| compound | space group | case | functional | result | lab value |
|---|---|---|---|---|---|
| Li4PN3 | #9 | - | r2SCAN+SOC | valence spin splitting 0.00 meV; conduction spin splitting 0.00 meV | - |
| SrAgAuZn2 | Imm2 | - | r²SCAN | colour CIELAB (L*) 89; colour CIELAB (a*) 2; colour CIELAB (b*) 3; colour CIELAB (C*) 4 | - |
| CrMn2FeN | P4/mmm | - | r²SCAN | magnetisation 1.24 T; spin polarisation at Fermi level -36 % | - |
| Cs2LiCr(CN)6 | #225 | - | r²SCAN | mean Bader basin volume (Cs) 42.4 Å³; mean Bader basin volume (Li) 3.1 Å³; mean Bader basin volume (Cr) 8.1 Å³; mean Bader basin volume (C) 12.6 Å³; mean Bader basin volume (N) 22.4 Å³ | - |
| BaRhZn2Ge (barium rhodium zinc germanide) | #123 | - | r²SCAN | electrons per atom (filled shells, Ba 5p) 6.0; band centre from the Fermi level (filled shells, Ba 5p) -14.01 eV; electrons per atom (filled shells, Rh 4d) 8.7; band centre from the Fermi level (filled shells, Rh 4d) -3.24 eV; electrons per atom (filled shells, Zn 3d) 10; band centre from the Fermi level (filled shells, Zn 3d) -7.43 eV | - |
| C16H18BrNO4 | P21 | - | r2SCAN+rVV10 | volume 9.7 Å³/atom | - |
| La6Mg5Al | Cmmm | - | r²SCAN | elastic constant (C44) 37.8 GPa; elastic constant (C55) 37.1 GPa; elastic constant (C66) 9.7 GPa | - |
| Sr4Mn3Ge3O15 | P63/m | - | r2SCAN+U | electrons per atom (filled shells, Mn 3d) 4.9; band centre from the Fermi level (filled shells, Mn 3d) -4.29 eV; electrons per atom (filled shells, Ge 4s) 0.5; band centre from the Fermi level (filled shells, Ge 4s) -8.40 eV; electrons per atom (filled shells, Ge 4p) 1.0; band centre from the Fermi level (filled shells, Ge 4p) -5.46 eV | - |
| RbNpGeO5 | #15 | - | r²SCAN | formation energy -2.51 eV/atom | - |
| Ba5In2Sb6 | Pbam | - | r²SCAN | r2SCAN gap without the coupling 0.22 eV | - |
| Ba2Pt4Sb3As | #115 | 121Sb Mössbauer spectrum | r²SCAN | mean isomer shift against InSb 0.77 mm/s | - |
| FrRaP (francium radium phosphide) | #62 | - | r2SCAN+rVV10 | nearest neighbours (Ra–P) 3.28 Å; nearest neighbours (Fr–P) 3.68 Å | - |
| Ba-Ag-In-Al compound BaAg4In2Al | #166 | - | r²SCAN | shear modulus 14.8 GPa; Young's modulus 40.6 GPa; Poisson ratio 0.38; density 7.29 g/cm³; hydrostatic bulk modulus 52.9 GPa; universal anisotropy index 4.2 | - |
| Cs3NaPu2Cl9 (cesium sodium plutonium chloride) | #164 | - | r2SCAN+U | formation energy -2.35 eV/atom | - |
| CuMn2V3(PO4)6 | P1 | - | r2SCAN+U | volume 12.1 Å³/atom | - |
| Pd-Ag-Zn compound Pd2AgZn2 | #127 | - | r²SCAN | colour CIELAB (L*) 78; colour CIELAB (a*) 8; colour CIELAB (b*) -1; colour CIELAB (C*) 9 | - |
| Ca-Mg-Pd compound Ca3Mg4Pd4 | #71 | - | r²SCAN | mean Bader basin volume (Ca) 14.8 Å³; mean Bader basin volume (Mg) 8.3 Å³; mean Bader basin volume (Pd) 40.3 Å³ | - |
| Hf-Ir-Pd compound Hf2IrPd | #12 | - | r²SCAN | formation energy -0.89 eV/atom | - |
| NbPd9Sb2 | P4/mmm | - | r²SCAN | interband ε2 (0.5 eV) 58; interband ε2 (0.75 eV) 45; interband ε2 (1 eV) 43; interband ε2 (1.25 eV) 38; interband ε2 (1.5 eV) 35; interband ε2 (2 eV) 30 | - |
| Ba-Pt-Ga compound BaPt4Ga6 | #187 | - | r²SCAN | plasma frequency 4.76 eV; rms Fermi velocity 6.40 ×10⁵ m/s; resistivity times mean free path 15.2 ×10⁻¹⁶ Ω m²; lowest plasma frequency 3.55 eV; highest plasma frequency 6.55 eV; resistivity times mean free path along best axis 9.09 ×10⁻¹⁶ Ω m² | - |
| Ti-W-Rh compound Ti5WRh4 | #123 | - | r²SCAN | wavelength (dip in reflectance) 460 nm; reflectance (dip in reflectance) 46 % | - |
| SrAl2Ge2O8 | #15 | - | r2SCAN shifted to the HSE06 gap | onset of direct absorption at 1 per μm 6.30 eV; computed onset above band gap 0.53 eV; onset of direct absorption at 10 per μm 6.94 eV; direct absorption at 589 nm 0.00 per μm; efficiency of an ideal solar cell 0.5 μm thick by direct absorption 0.0 % | - |
| KHg(HF2)F4 | #2 | - | r²SCAN | mean Bader basin volume (K) 20.1 Å³; mean Bader basin volume (Hg) 14.5 Å³; mean Bader basin volume (H) 0.8 Å³; mean Bader basin volume (F) 15.6 Å³ | - |
| clinopyroxene-type LiVO3 | - | - | GW (G0W0@r2SCAN) | computed least direct gap 5.58 eV; quasiparticle weight at valence top 0.73; quasiparticle weight at conduction bottom 0.74 | band gap = 3.1 eV (powder, 295 K, diffuse reflectance) |